DFT results

formula; space group; system; method; V/N [Å³ per atom]; expt.
cubic MoKCs₂F₆; Fm3̄m; -; DFT-PBEsol; 19.2; -
orthorhombic RuIr; Pmmn; -; MACE-MPA-0 (machine-learned potential); 14.2; -
hexagonal CaTe (calcium telluride); P6₃/mmc; at 1.5 GPa; DFT-PBEsol; 30.5; CaTe (Fm-3m) at ambient pressure: volume = 31.93 Å³/atom (diffraction)
monoclinic Al₅Sb₃As₂; Cm; -; SevenNet-0 (machine-learned potential); 27.2; -
monoclinic Al₄In₂AsPSb₄; Cm; -; PET-MAD-S 1.6 (machine-learned potential); 28.5; -
rhombohedral Y₂TeS; R3m; -; PET-MAD-S 1.6 (machine-learned potential); 25.1; -
rhombohedral Pb₂Sc₃; R3̄m; -; r2SCAN-L; 26.7; -
orthorhombic AlGa₃P₂As₂; Pmm2; at 0.5 GPa; PET-OMAD-S (machine-learned potential); 21.3; -